Simulation summary

formula, space group, case, experimental value, functional, V/N [Å³/atom]
TaNbI6Br2, C2, -1.5% uniaxial strain along [010], -, HSE06+D3, 35.7
C5N4, R3c, -, -, rev-vdW-DF2, 14.0
KAuCdS2, P2/c, -, -, mBEEF, 27.0
Co2AlSi2, P-3m1, -, -, r2SCAN, 12.0
Ba3CaAg4Se2Te2F4, I4mm, -, -, HSE06, 23.0
MnCo, Pm-3m, +3% uniaxial strain along [001], -, r2SCAN, 11.7
Au2SnSb2, R-3m, +1.5% biaxial strain in the (0001) plane, -, MACE-MPA-0 (machine-learned potential), 25.1
AgInSe2, Pmn21, -, AgInSe2 (I-42d): volume 27.27 Å³/atom (diffraction), PET-OMat-S (machine-learned potential), 29.3